According to MACE-MPA-0 (machine-learned potential), Au1 O2 Sb1 (R-3m) has a mean atomic volume of 17.7 A^3/atom.
According to PBEsol, Cd1 Co1 F4 (Cmmm) (using the MgCoF4 cell parameters) has a maximum local spin moment of 2.590 μB.
At the PBEsol level, Ag1 Nb3 Pt1 W3 (Pmmm) shows a mean atomic volume of 16.3 A^3/atom.
At the PBE level, Si2CO6 (C222) shows a calculated smallest direct gap of 5.944 eV.
At the PET-OMat-S (machine-learned potential) level, Cu1 S3 Sr2 (P-6) shows an elastic tensor component C11 of 38.29 GPa, an elastic tensor component C12 of 65.59 GPa, an elastic tensor component C13 of 21.92 GPa, an elastic tensor component C33 of 41.10 GPa and an elastic tensor component C44 of 1.00 GPa.
At the PBE level, Co3 Li4 Mn1 O8 (R-3m) (biaxially strained by -1% in the (0001) plane) shows a strain component in the direction normal to (0001) of 0.592 %.
At the PBE level, Nb1 Si6 Ta2 (C222) shows a mean atomic volume of 14.7 A^3/atom.
At the rigid-ion Morse (force field) level, BaSr2MgSi2O8 (P-3m1) shows a minimum optical phonon frequency ω_min at the Γ point (imaginary modes negative) of -25.67 cm^-1.
Experiment gives O4 Si1 Zr1 (zircon, I41/amd) a formation enthalpy of -2031.5 kJ/mol (298 K). At the LDA level, O4 Si1 Zr1 (P4/nbm) (remark: doubtful: it includes the strain energy of another functional's geometry) shows a ΔEf of -3.49 eV/atom.
According to PET-OMAD-S (machine-learned potential), ordered Sc0.8Ga0.2N (I4/mmm) (remark: without LO-TO splitting) has a highest phonon wavenumber at q = 0 (without LO–TO splitting) of 702 cm^-1.
Experimentally, unstrained HfSiO4 (I41/amd) has a volume of 10.73 Å³/atom (diffraction). At the SevenNet-l3i5 (machine-learned potential) level, HfSiO4 (F-43m) (+1% biaxial strain in the (001) plane) shows a mean atomic volume of 23.5 A^3/atom.
According to PBEsol, Au3 Co3 Fe2 (P-4m2) has an average DOS within approximately ±0.2 eV of the Fermi level of 0.843 states/eV per atom, a degree of spin polarisation around EF of -64.03 % and a maximum local spin moment of 2.982 μB.